* Ca5STe4 in I-4m2: PET-OMAD-S (machine-learned potential) (remark: doubtful: the cell is unstable against strain in DFT) c44 4.43 GPa, νH 0.382, longitudinal acoustic velocity (polycrystalline average) 3.217 km s⁻¹, polycrystalline shear wave velocity 1.405 km s⁻¹, Debye temperature from elastic constants 141.4 K
* CsTlIn2I4 in P2/m: SevenNet-l3i5 (machine-learned potential) compression modulus 11 GPa
* KLiCdTe2 in I-4m2: N12-SX average volume per atom 31.2 Å³ per atom
* CaRh2GaSi in I4mm, under 15 GPa pressure: r2SCAN mean density of states in a window of roughly ±0.2 eV centred on EF 0.382 states/eV per atom
* In3GaP2Sb2 in C2/m: PET-OMat-S (machine-learned potential) (remark: without LO-TO splitting) ω_max(Γ) 190 cm-1
* CsSiS3 in P-1, +0.75% uniaxial strain along [100]: HSE06 calculated VBM–CBM gap 3.33 eV
* AlGaPSb in Pmc21: TM hole effective mass (harmonic mean over directions) 0.261 m_e, enthalpy of mixing ΔH_mix from the Pmc21 end members Al2PSb and Ga2PSb 6.142 meV/atom
* Sn3GeSi6 in R3m: r2SCAN wavenumber of the lowest-lying optical phonon at the Brillouin zone centre (negative if imaginary) 43.39 cm-1
* RaCd2P2 in P-3m1: r2SCAN average volume per atom 26.8 Å³ per atom
* AlIn2GaO4F4 in Cm: SevenNet-0 (machine-learned potential) Hill shear modulus 34.63 GPa, polycrystalline Young's modulus (Hill) 93.77 GPa, frequency of the highest optical mode at Γ in the computed cell 725.0 cm-1, νH 0.354, longitudinal acoustic velocity (polycrystalline average) 5.762 km s⁻¹, polycrystalline shear wave velocity 2.739 km s⁻¹
* Ta2CrIr in P4/mmm, ε_biax = -3.6% in the (001) plane: BLYP average volume per atom 15.7 Å³ per atom
* K2CdSiTe4 in I-42m: r²SCAN+D4 CBM effective mass 0.37 m_e
* LuTaO4 in P2/c, uniaxially strained by +1.6% along [010]: PBEsol calculated VBM–CBM gap 4.11 eV
* VMo2AlC2 in P63/mmc: PBEsol (remark: without LO-TO splitting) ω_max(Γ) 737 cm-1
* PtAgCuAl3 in Pmm2: r2SCAN E_form -0.36 eV/atom
* Rb4SeTe in R-3m: HSE06 (remark: doubtful) hole effective mass (harmonic mean over directions) 2.551 m_e
* K2MgGeO4 in I-4: PBEsol (remark: without LO-TO splitting) ω_max(Γ) 762 cm-1
* chalcopyrite AgGaS2, uniaxially strained by -0.75% along [001]: WC (remark: without LO-TO splitting) ω_max(Γ) 356 cm-1 [experimental value: unstrained AgGaS2 (I-42d): highest zone-centre phonon 368.3 cm⁻¹ (E(TO) mode)]
* In3B2AsSb4 in R3m: HSE06 average volume per atom 26.5 Å³ per atom
* Cu3Au-type TaIr3, under 2 GPa pressure: r2SCAN a-axis lattice constant 3.891 Å, theoretical density 21.36 g/cm^3, average nearest-neighbour interatomic distance 2.751 Å, shortest Ir nearest-neighbour distance 2.751 Å, maximum distance from Ir to its first-shell neighbors 2.751 Å, volumetric change -0.562 % [experimental value: TaIr3 (Pm-3m) at ambient pressure: a = 3.886 Å (diffraction), density 20.6 g/cm³ (approximate)]
* Sn4Ge7Si in P3m1, ε_biax = -2% in the (0001) plane: WC mean density of states in a window of roughly ±0.4 eV centred on EF 0.174 states/eV per atom
* Mg5ZnO6 in P4/mmm, ε_biax = +2% in the (001) plane: PET-MAD-S 1.6 (machine-learned potential) average lattice thermal conductivity at 300 K 14.41 W/(m K), κL perpendicular to c at 300 K 15.48 W/(m K), κL,c(300 K) 12.27 W/(m K), isotopically pure lattice thermal conductivity κ_pure at 300 K, averaged over x, y and z 14.88 W/(m K)
* Be6S5O in P31m, ε_biax = +1.6% in the (0001) plane: r²SCAN+D3(BJ) strain energy 5.425 meV/atom, mean in-plane stress σ∥ (positive = tensile) 4.131 GPa
* W3Cr5 in P4/mmm: mBEEF average volume per atom 12.8 Å³ per atom